compound; symmetry; system; method; remark; result; measured
Cu2SSe; P-6m2; -; MACE-MPA-0 (machine-learned potential); doubtful: it relaxed to a cell whose proportions differ from the given one's by over 8%; "elastic constant C11 108.3 GPa; elastic constant C12 94.27 GPa; elastic constant C13 74.69 GPa; elastic constant C33 109.8 GPa; elastic constant C44 -3.84 GPa"; -
TiTaCoAl5; No. 123; -; SevenNet-l3i5 (machine-learned potential); without LO-TO splitting; top optical phonon 352 cm-1; -
CoPdGe2; Pmn21; -; DFT (PBEsol); -; "lattice constant a 3.402 Å; lattice constant b 5.498 Å; lattice constant c 6.099 Å; density 9.043 g/cm³; mean distance to the nearest neighbour 2.381 Å; shortest distance from Pd to its first shell of neighbours 2.376 Å"; -
SnSe; -; 2D sheet, -2% biaxial strain in its plane; DFT (PBE); -; mean electron mass 0.11 m_e; -
PbVSe3; No. 221; -; revPBE; "not the ground state; doubtful"; net moment 0.26 μB/atom; -
Mg2Cd3Te5; No. 160; +2% uniaxial strain along [0001]; r2SCAN meta-GGA; -; "lattice constant a 4.589 Å; lattice constant c 57.47 Å; density 4.867 g/cm³; mean distance to the nearest neighbour 2.824 Å; shortest distance from Cd to its first shell of neighbours 2.839 Å; longest distance from Cd to its first shell of neighbours 2.862 Å"; -
TaRu2N3; P-3m1; at 9 GPa; SCAN; doubtful; density of states within about 0.2 eV of the Fermi level 0.176 states/eV per atom; -
Al4C2Sn; No. 160; -; DFT (PBE); -; volume 15.7 Å³/atom; -
AsTe; Fm-3m; +1% biaxial strain in the (001) plane, other dimensions held; rev-vdW-DF2; -; "density of states within about 0.2 eV of the Fermi level 0.588 states/eV per atom; mean Fermi velocity 14.13 10⁵ m/s; energy relative to the unstrained cell 2.665 meV/atom; mean in-plane stress, positive in tension 1.535 GPa"; -
cubic ReO3; Pm-3m; -; MACE-MPA-0 (machine-learned potential); -; volume 13.6 Å³/atom; volume 13.02 Å³/atom (diffraction)
YSc2N3; P-3m1; +2% uniaxial strain along [0001]; DFT (PBE); -; lowest optical phonon at the zone centre (negative if imaginary) 136.2 cm⁻¹; -
SrPbTi2O6; I-42m; +2.25% biaxial strain in the (110) plane; SevenNet-0 (machine-learned potential); -; volume 12.8 Å³/atom; -
Ag2CuIn; P3m1; +1.5% biaxial strain in the (0001) plane; PET-MAD-S 1.6 (machine-learned potential); -; "energy relative to the unstrained cell 2.180 meV/atom; mean in-plane stress, positive in tension 1.278 GPa"; -
Ba-122 (BaFe2As2); -; -2.25% biaxial strain in the (110) plane; DFT-LDA; doubtful; density of states within about 0.2 eV of the Fermi level 0.628 states/eV per atom; -
Pb2SnTiO6; No. 123; -; MACE-MPA-0+D3(BJ) (machine-learned potential); -; volume 13.0 Å³/atom; -
KBBF (KBe2BO3F2); R32; -1.5% biaxial strain in the (0001) plane; DFT (PBE); -; strain normal to the (0001) plane 1.621 %; -